DFT results

In the lab, KNbO3 (P4mm) shows a volume of 12.98 Å³/atom (diffraction). According to PBEsol, rhombohedral potassium niobate (space group R3m) has a volume of 12.8 Å³ per atom.
According to AM05, Al₄Cu₂Ni₃Ru (space group P3m1) has a volume of 13.4 Å³ per atom.
Measurements on IrSi (Pnma) find a volume of 13.99 Å³/atom (diffraction). According to PBE, IrSi (iridium monosilicide) (space group Pm3̄m) has a volume of 13.6 Å³ per atom.
At the PBE level, WCoP (space group Pnma) (at 12 GPa) shows a volume of 11.8 Å³ per atom.